DFT results

PBEsol+D3(BJ) predicts that orthorhombic Al2 Ga1 N1 P2 [Imm2] (pressurized to 6 GPa) has a volume per atom of 15.7 A^3/atom.
r2SCAN+D3(BJ)-ATM gives rhombohedral Cd3 S2 Se2 Zn1 [R3m] a formation energy from the elements of -0.81 eV per atom.
LDA predicts that Ga2TaAsO8 [Cmmm] (-3.6% biaxial strain in the (010) plane) has a volume per atom of 9.5 A^3/atom.
LAK predicts that tetragonal Bi2 Cd1 Cs2 Sr1 [P-4m2] has a volume per atom of 46.4 A^3/atom.
r²SCAN gives rhombohedral C2 Ge5 Sn1 [R3m] (under biaxial strain of -0.75% in the (0001) plane) a lowest optical-branch frequency at the BZ center (negative for an imaginary mode) of 53.49 cm^-1.
rev-vdW-DF2 gives ScRh2PtB [P4/mmm] a computed VBM–CBM gap of 0.00 eV.
r2SCAN+D3(BJ) gives Hf3S3SeTe2 [P31m] (+3.38% shear strain between [11-20] and [0001]) (remark: without LO-TO splitting) a highest-frequency Γ mode without LO–TO splitting of 291 cm^-1.
HSE06+D3(BJ) predicts that monoclinic Hf1 S3 Se1 Sn1 [Pm] has a formation energy from the elements of -1.13 eV per atom.
GGA-PBEsol predicts that tetragonal In3 Pd2 Rh1 [P4/mmm] has a formation energy from the elements of -0.49 eV per atom.
PET-OMat-S (machine-learned potential) predicts that tetragonal Ba2 Sb1 [I4/mmm] has a volume per atom of 44.4 A^3/atom.
HSE predicts that tetragonal As1 Cu1 Na2 S4 [I-42m] has a computed lowest direct bandgap of 2.082 eV.
GGA-PBEsol gives cubic Cd6 N1 Si2 [Fm-3m] (remark: without LO-TO splitting) a highest-frequency Γ mode without LO–TO splitting of 355 cm^-1.
GGA-PBEsol predicts that Mg2Zn2S3Te [Amm2] (at 4 GPa) (remark: without LO-TO splitting) has a highest-frequency Γ mode without LO–TO splitting of 420 cm^-1.
GGA-PBEsol predicts that hexagonal molybdenum monoarsenide [P-6m2] has a ρλ figure of merit for basal-plane transport of 13.56 10⁻¹⁶ Ω m² and a ρλ figure of merit for c-axis transport of 10.27 10⁻¹⁶ Ω m².
GGA-PBEsol gives HfTaNbC2 [Imm2] (+2% biaxial strain in the (001) plane, other dimensions held) a D(E) averaged from about 0.2 eV below to about 0.2 eV above E$_{F}$ of 0.328 states/eV per atom, an elastic strain energy of 19.86 meV/atom and a mean in-plane normal stress in the tension-positive convention of 11.11 GPa.
r²SCAN gives CsRbAg2Te2 [P-3m1] a m$_{h}$* (harmonic average over directions) of 0.186 m₀.
HSE gives triclinic Ag1 F6 Pb1 [P-1] a volume per atom of 18.9 A^3/atom.
GW (G0W0 from HSE06) gives trigonal Al1 Ga2 N3 [P3m1] (pressurized to 10 GPa) a computed lowest direct bandgap of 4.577 eV. In experiments on Al1 Ga2 N3 (alloy, P63mc), the band gap is 4.09 eV (film, photoluminescence peak).
r²SCAN predicts that tetragonal As1 Ca1 F1 Zn1 [P4/nmm] (remark: doubtful: two programs disagree under PBEsol) has a c-axis component of the lattice thermal conductivity tensor at 300 K of 2.478 W/(m K).
PET-OMAD-S (machine-learned potential) predicts that ZrMo [P4/nmm] has a formation energy from the elements of -0.03 eV per atom.
HSE03 gives hexagonal Ni1 Sr1 [P6$_{3}$/mmc] (cell parameters taken from BaNi) (remark: without LO-TO splitting) a highest-frequency Γ mode without LO–TO splitting of 223 cm^-1.
rev-vdW-DF2 gives monoclinic Bi2 In2 Sn1 [C2/m] (under biaxial strain of +1% in the (100) plane) a volume per atom of 31.3 A^3/atom.
r2SCAN+D3(BJ)-ATM gives tetragonal Hf1 Pd6 Zn1 [P4/mmm] ((001) in-plane biaxial strain of +1.5%, no out-of-plane cell relaxation) a computed VBM–CBM gap of 0.00 eV.
HISS+SOC gives BaIrRhO6 [P312] (-1% uniaxial strain along [0001]) (remark: doubtful) a computed VBM–CBM gap of 0.30 eV.